First-principles data

Q: What does DFT-PBE give for Mg4SeTe3 [P3m1] (-0.75% biaxial strain in the (0001) plane) (remark: without LO-TO splitting)?
A: The highest zone-center phonon is 296 cm⁻¹.

Task: estimate the MACE-MPA-0 (machine-learned potential) result for InB4Sb5 [R3m] (remark: without LO-TO splitting).
Answer: highest zone-center phonon 492 cm⁻¹

Q: What does DFT (LDA) give for ordered Ge0.5Si0.5O2 [I41md] (remark: without LO-TO splitting)?
A: The highest zone-center phonon is 900 cm⁻¹.

Task: estimate the DFT-PBEsol result for rocksalt NbC (remark: without LO-TO splitting).
Answer: highest zone-center phonon 543 cm⁻¹
Experimentally, it has a zone-centre TO phonon of 17 THz, or 567 cm⁻¹ (zone-centre optical mode, TO and LO not distinguished).

Q: What does DFT-PBEsol give for wurtzite AlAs (remark: without LO-TO splitting)?
A: The highest zone-center phonon is 357 cm⁻¹.
In the lab, AlAs (zinc blende, F-43m) shows a highest zone-centre phonon of 363 cm⁻¹ (Raman).

Task: estimate the PET-OMat-S (machine-learned potential) result for TaVN2 [Imm2] (remark: without LO-TO splitting).
Answer: highest zone-center phonon 649 cm⁻¹

Task: estimate the DFT-r2SCAN result for defect chalcopyrite CdIn2Te4 [I-4] (uniaxially strained by +1.6% along [001]) (remark: without LO-TO splitting).
Answer: highest zone-center phonon 172 cm⁻¹
When unstrained CdIn2Te4 (I-42m) is measured, the highest zone-centre phonon is 169 cm⁻¹ (infrared reflectivity).

Q: What does bond-order (force field) give for Cd2ZnTe3 [Imm2] (-1% (010) biaxial strain) (remark: without LO-TO splitting)?
A: The highest zone-center phonon is 237 cm⁻¹.

Q: What does MACE-MPA-0 (machine-learned potential) give for PbCaNb2O6 [P4/mmm] (remark: without LO-TO splitting)?
A: The highest zone-center phonon is 604 cm⁻¹.

Task: estimate the PET-OMat-S (machine-learned potential) result for IrCu [Pm-3m] (remark: without LO-TO splitting).
Answer: highest zone-center phonon 231 cm⁻¹

Q: What does PET-OMat-S (machine-learned potential) give for Ca2TiSnO6 [P4/mmm] (remark: without LO-TO splitting)?
A: The highest zone-center phonon is 787 cm⁻¹.

Task: estimate the PET-MAD-S 1.6 (machine-learned potential) result for Cs2TiWCl6 [P-3m1] (remark: without LO-TO splitting).
Answer: highest zone-center phonon 289 cm⁻¹

Q: What does PBE+D3(BJ) give for PtSSe [P-6m2] (using the MoSSe cell parameters) (remark: without LO-TO splitting)?
A: The highest zone-center phonon is 303 cm⁻¹.

Task: estimate the SevenNet-0 (machine-learned potential) result for BiAl3O6 [R3] (remark: without LO-TO splitting).
Answer: highest zone-center phonon 730 cm⁻¹

Q: What does CHGNet 0.3.0+D3(BJ) (machine-learned potential) give for CrF2 [P21/c] (+2.4% (100) biaxial strain) (remark: without LO-TO splitting)?
A: The highest zone-center phonon is 402 cm⁻¹.

Q: What does vdW-DF-cx give for ZnSiN2 [P3m1] ((0001) in-plane biaxial strain of +1.5%, no out-of-plane cell relaxation) (remark: without LO-TO splitting)?
A: The highest zone-center phonon is 971 cm⁻¹.

Q: What does DFT-PBEsol give for ordered Ga0.5Al0.5P0.5Sb0.5 [P3m1] (remark: without LO-TO splitting)?
A: The highest zone-center phonon is 416 cm⁻¹.

Task: estimate the EAM (force field) result for Al2Cu [I4/mmm] (at 9 GPa) (remark: without LO-TO splitting).
Answer: highest zone-center phonon 356 cm⁻¹

Q: What does rVV10 give for ordered W0.5Mo0.5Te2 [P-6m2] (uniaxially strained by -0.8% along [1-100]) (remark: without LO-TO splitting)?
A: The highest zone-center phonon is 272 cm⁻¹.

Task: estimate the DFT-PBEsol result for AlTaC2 [P63mc] (remark: without LO-TO splitting).
Answer: highest zone-center phonon 800 cm⁻¹

Task: estimate the PET-OMAD-S (machine-learned potential) result for TiWMo2Si8 [I-4m2] (remark: without LO-TO splitting).
Answer: highest zone-center phonon 392 cm⁻¹

Task: estimate the SevenNet-0+D3(BJ) (machine-learned potential) result for 1T-SnSe2 ((0001) in-plane biaxial strain of +3%, no out-of-plane cell relaxation) (remark: without LO-TO splitting).
Answer: highest zone-center phonon 180 cm⁻¹

Task: estimate the GFN1-xTB (tight binding) result for ordered Ge0.9Si0.1 [I-4m2] (sheared by +2.4% between the [001] and [100] axes) (remark: without LO-TO splitting).
Answer: highest zone-center phonon 315 cm⁻¹

Task: estimate the WC result for ordered Sc0.5In0.5N [R-3m] (remark: without LO-TO splitting).
Answer: highest zone-center phonon 579 cm⁻¹

Task: estimate the DFT-PBE result for ordered Al0.5In0.5 [P4/mmm] (remark: without LO-TO splitting).
Answer: highest zone-center phonon 194 cm⁻¹

Q: What does DFT-PBEsol give for YbTe [Fm-3m] (using the EuTe cell parameters) (remark: without LO-TO splitting)?
A: The highest zone-center phonon is 96 cm⁻¹.
As measured, unstrained YbTe (Fm-3m) has a zone-centre TO phonon of 98 cm⁻¹ (IR).

Task: estimate the DFT (LDA) result for a sheet of Bi2Te3 (remark: without LO-TO splitting).
Answer: highest zone-center phonon 153 cm⁻¹

Q: What does DFT (LDA) give for ordered MgS0.375Se0.375Te0.25 [P3m1] (remark: without LO-TO splitting)?
A: The highest zone-center phonon is 394 cm⁻¹.

Task: estimate the rev-vdW-DF2 result for α-SnO [P4/nmm] (remark: without LO-TO splitting).
Answer: highest zone-center phonon 444 cm⁻¹

Q: What does DFT-PBE give for CuPt-ordered In0.5Ga0.5As [R3m] (remark: without LO-TO splitting)?
A: The highest zone-center phonon is 239 cm⁻¹.

Task: estimate the GFN1-xTB (tight binding) result for ordered GaP0.5As0.5 [R3m] (using the In2PAs cell parameters) (remark: without LO-TO splitting).
Answer: highest zone-center phonon 235 cm⁻¹

Q: What does DFT-PBEsol give for ordered Ga0.5Al0.5As [P3m1] (remark: without LO-TO splitting)?
A: The highest zone-center phonon is 355 cm⁻¹.